Simulation summary

Q: What does PET-MAD-S 1.6 (machine-learned potential) give for Sb2AsTe in C2/m (remark: doubtful)?
A: The Voigt–Reuss–Hill shear modulus is 22.08 GPa, the E_Hill is 59.01 GPa, the highest zone-center phonon frequency of the computed cell is 145.6 1/cm, the energy per atom referenced to the R-3m atomic arrangement is 31.73 meV atom⁻¹, the νH is 0.336 and the polycrystalline longitudinal sound velocity is 3.667 km/s.

Q: What does MACE-MPA-0 (machine-learned potential) give for YCo2NiGa4 in R-3m?
A: The Voigt–Reuss–Hill shear modulus is 52.95 GPa, the E_Hill is 135.9 GPa, the c11 is 212.6 GPa, the c12 is 80.54 GPa, the c13 is 55.73 GPa and the c33 is 150.9 GPa.

Q: What does PET-OMat-S (machine-learned potential) give for CrWFe10 in Cm?
A: The Voigt–Reuss–Hill shear modulus is 94.89 GPa, the E_Hill is 229.7 GPa, the νH is 0.210, the polycrystalline longitudinal sound velocity is 5.084 km/s, the transverse sound velocity vt of the polycrystalline aggregate is 3.080 km/s and the Debye temperature ΘD from the average sound velocity is 455.8 K.

Q: What does MACE-MPA-0 (machine-learned potential) give for Cu9In2Ge in P4/mmm?
A: The Voigt–Reuss–Hill shear modulus is 37.82 GPa, the E_Hill is 102.2 GPa, the c11 is 146.4 GPa, the c12 is 98.20 GPa, the c13 is 98.21 GPa and the c33 is 143.5 GPa.

Task: estimate the PET-OMat-S+D3(BJ) (machine-learned potential) result for MgZn6S6Se in R3m.
Answer: Voigt–Reuss–Hill shear modulus 29.32 GPa, E_Hill 77.34 GPa, c11 119.4 GPa, c12 50.55 GPa, c13 42.89 GPa and c33 129.7 GPa

Q: What does PET-OMat-S (machine-learned potential) give for TaAg2Al5 in I4/mmm?
A: The Voigt–Reuss–Hill shear modulus is 41.75 GPa, the E_Hill is 109.6 GPa, the c11 is 160.9 GPa, the c12 is 89.11 GPa, the c13 is 70.45 GPa and the c33 is 116.3 GPa.

Task: estimate the MACE-MPA-0 (machine-learned potential) result for Ta4Ir3 in P6/mmm.
Answer: Voigt–Reuss–Hill shear modulus 72.03 GPa, E_Hill 198.6 GPa, c11 426.6 GPa, c12 223.5 GPa, c13 182.4 GPa and c33 423.8 GPa

Task: estimate the GGA-PBEsol result for Al3B3P4As2 in P3m1.
Answer: Voigt–Reuss–Hill shear modulus 60.00 GPa, E_Hill 150.3 GPa, c11 175.6 GPa, c12 47.88 GPa, c13 55.67 GPa and c33 257.6 GPa

Q: What does MACE-MPA-0 (machine-learned potential) give for Cu6SnTeS8 in F-43m?
A: The Voigt–Reuss–Hill shear modulus is 15.63 GPa, the E_Hill is 40.89 GPa, the c11 is 47.10 GPa, the c12 is 29.57 GPa, the c44 is 23.02 GPa and the νH is 0.308.

Q: What does r²SCAN give for SrSb4 in P21/c?
A: The Voigt–Reuss–Hill shear modulus is 9.18 GPa, the E_Hill is 24.72 GPa, the νH is 0.346, the polycrystalline longitudinal sound velocity is 2.862 km/s and the transverse sound velocity vt of the polycrystalline aggregate is 1.387 km/s.

Task: estimate the r²SCAN+rVV10 result for NiO in Fm-3m (remark: doubtful).
Answer: Voigt–Reuss–Hill shear modulus 102.1 GPa, E_Hill 265.9 GPa, maximum site-projected spin moment 1.693 Bohr magnetons and νH 0.302
Experimentally, it has a shear modulus of 90.77 GPa (single crystal, 298 K), a Young's modulus of 220 GPa (298 K, fully dense), an ordered moment of 1.9 μB (rhombohedrally distorted rocksalt, antiferromagnetic, for Ni, 7.7 K, neutron powder diffraction) and a Poisson's ratio of 0.28 (single crystal, 298 K).

Task: estimate the MACE-MPA-0 (machine-learned potential) result for Mo3Pt2Cu3 in R32.
Answer: Voigt–Reuss–Hill shear modulus 69.08 GPa, E_Hill 189.1 GPa, c11 331.2 GPa, c12 188.2 GPa, c13 196.5 GPa and c33 332.0 GPa